Task: estimate the r2SCAN meta-GGA result for wurtzite indium phosphide (11-20) (6.3 Å film).
Answer: ionization energy 5.7 eV
As measured, InP (F-43m) has an ionisation energy of 5.7 eV (photoemission threshold).

Task: estimate the r2SCAN+SOC result for Lu-site Ti (Ti_Lu) in cubic lutetium dihydride (1 in 8).
Answer: substitution energy 1.2 eV

Task: estimate the GGA-PBEsol result for Fe6Co5Ni (Cmmm).
Answer: computed band gap 0.0 eV

Task: estimate the PBE+D3(BJ) result for CuI (copper(I) iodide) (No. 156).
Answer: lattice constant a 4.065 Å and lattice constant c 21.11 Å

Q: What does r2SCAN meta-GGA give for Si2CGe (100) (No. 115) (12.2 Å film) (remark: doubtful)?
A: The work function is 4.5 eV.

Task: estimate the GGA-PBE result for Ni2GeSi (No. 11).
Answer: density of states within about 0.4 eV of the Fermi level 0.295 states/eV per atom

Q: What does r2SCAN meta-GGA give for the (001) surface of ThB12 (Fm-3m) (11.3 Å film) (remark: doubtful: the average over energy may be far from the value at the Fermi level itself, and can even change the other way)?
A: The density of states within about 0.2 eV of the Fermi level is 0.275 states/eV per atom.

Task: estimate the GGA-PBEsol result for O3-sodium cobalt oxide (No. 166) (remark: doubtful).
Answer: mean electronic relative permittivity 8.168 and long-wavelength refractive index (mean over directions) 2.858

Q: What does rev-vdW-DF2 give for WHfS2Se2 (No. 156)?
A: The density of states within about 0.4 eV of the Fermi level is 0.199 states/eV per atom.

Q: What does RPBE give for ScVAl2 (Pmmm)?
A: The density of states within about 0.2 eV of the Fermi level is 0.819 states/eV per atom and the mean Fermi velocity is 2.766 10⁵ m/s.

Q: What does GGA-PBE give for sphalerite (zinc sulfide)?
A: The volume is 20 Å³/atom.
Experimentally, it has a volume of 19.84 Å³/atom (diffraction).

Task: estimate the r2SCAN meta-GGA result for SnSiGe4C6 (No. 8).
Answer: hole mass (harmonic mean over directions) 0.387 m_e and energy of mixing from SnSi5C6 and SnGe5C6 in the Cm structure 11.44 meV/atom

Task: estimate the PBE+D3 result for rock-salt lithium hydride (110) (9.9 Å film).
Answer: ionization energy 4.2 eV

Task: estimate the DFT-LDA result for c-boron phosphide (110) (9.6 Å film).
Answer: surface energy 2.4 J/m2

Task: estimate the PBE+D3 result for the (101) surface of CdIn2Se4 (I-42m) (15.5 Å film) (remark: doubtful: it includes the strain energy of another functional's geometry).
Answer: surface energy 0.6 J/m2

Q: What does PET-OMat-S (machine-learned potential) give for NiPdGeSi (No. 6)?
A: The shear modulus (Hill average) is 48.18 GPa, the Young's modulus (Hill average) is 129.3 GPa, the highest zone-centre vibration of the computed cell is 371.0 cm⁻¹ and the energy of mixing from Ni2GeSi and Pd2GeSi in the Pmc21 structure is 44.06 meV/atom.

Q: What does SevenNet-0 (machine-learned potential) give for spinel magnesium indium oxide?
A: The volume is 13 Å³/atom.

Q: What does DFT-LDA give for a neutral vacant Sc site (Va_Sc) (site 1 of 2) in Sc2InGaO6 (No. 146) (40-atom cell, from the pure elements) (remark: doubtful: it includes the strain energy of another functional's geometry)?
A: The defect formation energy is 14.1 eV.

Q: What does GGA-PBE give for monoclinic cobalt monogermanide?
A: The energy of formation is -0.2 eV/atom.

Q: What does DFT-LDA give for the (10-10) surface of CoNi2Si6 (P-3m1) (6.6 Å film) (remark: doubtful: it includes the strain energy of another functional's geometry)?
A: The surface energy is 2.0 J/m2.

Q: What does GGA-PBEsol give for the (11-20) surface of CrNi3 (P-6m2) (7.4 Å film) (remark: doubtful)?
A: The density of states within about 0.2 eV of the Fermi level is 1.582 states/eV per atom, the spin polarisation near the Fermi level is -27.07 % and the largest spin moment on one atom is 2.335 μB.

Task: estimate the r2SCAN+D3(BJ) result for LiCuClBr (11-20) (No. 156) (15.5 Å film).
Answer: electron affinity 2.9 eV

Task: estimate the GGA-PBE result for MgHgZnTe3 (No. 156) (remark: without LO-TO splitting).
Answer: top optical phonon 262 cm-1

Task: estimate the LAK result for TiAlO3 (R3c) (remark: doubtful: it includes the strain energy of another functional's geometry).
Answer: energy of formation -3.1 eV/atom